* barium lead tin oxide (Ba$_{2}$PbSn$_{3}$O$_{9}$) [P4/mmm], uniaxial strain ∥ [100]: +1%: r²SCAN average volume per atom 14.0 Å³/atom
* MgZnSi2O6 [Cm], +1.5% biaxial strain in the (100) plane: PET-OMAD-S (machine-learned potential) average volume per atom 10.3 Å³/atom
* indium gallium aluminum nitride (In$_{2}$Ga$_{3}$Al$_{3}$N$_{8}$) [Pm], (001)-plane biaxial strain: -1%: GGA-PBEsol average volume per atom 11.8 Å³/atom
* Sn5S3Se7 [Cm]: PET-OMAD-S+D3(BJ) (machine-learned potential) average volume per atom 22.8 Å³/atom
* Fe-Co-Pd compound Fe$_{4}$Co$_{3}$Pd [Cmmm]: GGA-PBE average volume per atom 12.1 Å³/atom
* Bi$_{2}$STe$_{2}$ [R$\bar{3}$m], (0001)-plane biaxial strain: +3.6%: PET-OMAD-S+D3(BJ) (machine-learned potential) average volume per atom 29.4 Å³/atom [measured: unstrained Bi2STe2 (R-3m): volume = 32.48 Å³/atom (diffraction)]
* C$_{5}$GeSi$_{6}$ [P3m1]: r2SCAN+rVV10 average volume per atom 12.3 Å³/atom
* NiB [Cmcm], -1.5% uniaxial strain along [001]: GGA-PBEsol average volume per atom 7.8 Å³/atom [measured: unstrained NiB (Cmcm): volume = 8.02 Å³/atom (diffraction)]
* InGaScAlO6 [Cm], +1.5% uniaxial strain along [010]: GGA-PBE average volume per atom 11.9 Å³/atom
* scandium lutetium tantalum oxide (ScLuTa$_{2}$O$_{8}$) [Imm2]: SevenNet-0 (machine-learned potential) average volume per atom 12.6 Å³/atom
* CsBiNb2O7 [P4/mmm]: GGA-PBEsol average volume per atom 15.4 Å³/atom
* Ge$_{2}$InSbTe$_{5}$ [P3m1], P3m1 site ordering, fraction of unlike pairs = 10%: rVV10 average volume per atom 31.1 Å³/atom